Calculations on beta-Ga2O3 [C2/m, #12] with HSE yield a shear modulus (isotropic average) of 79.7 GPa, a Young's modulus of a randomly oriented polycrystal of 209 GPa, an isotropic Poisson's ratio of 0.308, a second-order elastic constant C11 of 245 GPa, a second-order elastic constant C12 of 126 GPa and a second-order elastic constant C13 of 134 GPa. Experimentally, it has a shear modulus of 88 GPa (β, single crystal), a Young's modulus of 261 GPa (β, single crystal, thin suspended crystal, nanomechanical resonator) and a Poisson's ratio of 0.31 (single crystal, resonant ultrasound spectroscopy).
Calculations on Ba2V2Te2O11 [P21/m] with DFT-LDA yield a cell volume per atom of 15 Å³ per atom. When it is measured, the volume is 16.18 Å³/atom (293 K, diffraction).
Calculations on tetragonal SeTl with B3LYP yield an a-axis lattice constant of 8.494 Å and a lattice parameter c of 7.261 Å. Experimentally, SeTl (I4/mcm) has a = 8.04, c = 7.01 Å (SeTl type).
Calculations on rhombohedral Bi [R-3m, #166] with BEEF-vdW yield a longitudinal sound speed cl of 2.12 km/s, a vT of 1.13 km/s and a T_Debye of 106 K. Measurements on Bi (R-3m) find a longitudinal speed of sound of 2.2 km/s (polycrystal), a transverse speed of sound of 1.1 km/s (polycrystal, 293 K) and a Debye temperature of 120 K (rhombohedral, calorimetric).
Calculations on B6ClK3O10 [R3m, #160] (geometry optimized with r2SCAN) with QSGW with the vertex yield a calculated E_gap of 9.7 eV.
Calculations on corundum-type Mg4O9Ta2 with RPBE yield a static dielectric constant of 14. In experiments on it, the static permittivity is 11.5 (corundum-type, ceramic, at microwave frequencies).
Calculations on HLiO [P4/nmm, #129] with vdW-DF3-opt2 yield an a-axis lattice constant of 3.518 Å and a lattice parameter c of 4.273 Å. Experiment gives HLiO (P4/nmm) a = 3.56, c = 4.34 Å (tetragonal).
Calculations on LuNaS2 [R-3m, #166] with PBE+D3 yield a cell volume per atom of 21 Å³ per atom. Experimentally, it has a volume of 21.69 Å³/atom (300 K, diffraction).
Calculations on AlCTi2 MAX phase [P63/mmc, #194] with GGA-PBE (remark: the same as without the splitting, since it is a metal in PBE) yield a highest Γ phonon frequency (with NAC) of 642 1/cm.
With r²SCAN, we obtain for PrPt2 [Fd-3m, #227] an a-axis lattice constant of 7.785 Å. Experimentally, it has a = 7.709 Å.
With revPBE+D3, we obtain for B20 MnSi [P213, #198] an a-axis lattice constant of 4.449 Å. Experiment gives it a = 4.56 Å.
With PBE+D3, we obtain for orthorhombic Cl2Pb an a-axis lattice constant of 7.601 Å, a b lattice parameter of 4.541 Å and a lattice parameter c of 9.115 Å. In the lab, it shows a = 7.605 Å (compiled crystal data, on the paper's own axes).
Calculations on Eu2O12W3 [C2/c, #15] with r2SCAN+D4 yield a cell volume per atom of 14 Å³ per atom. Experiment gives it a volume of 13.89 Å³/atom (diffraction).
Calculations on TlAgTe2 [I-4m2] with DFT-LDA yield an a-axis lattice constant of 3.349 Å and a lattice parameter c of 19.142 Å. Experimentally, it has a = 3.92, c = 15.22 Å (298 K).
With r2SCAN+rVV10, we obtain for ordered In0.5Al0.5P [I-42d, #122] an atomisation energy per atom of 3.91 eV atom⁻¹.
Calculations on Ba3Bi2TeO9 [P-3c1] with r2SCAN+D3 yield a cell volume per atom of 16 Å³ per atom. When it is measured, the volume is 16.41 Å³/atom (diffraction).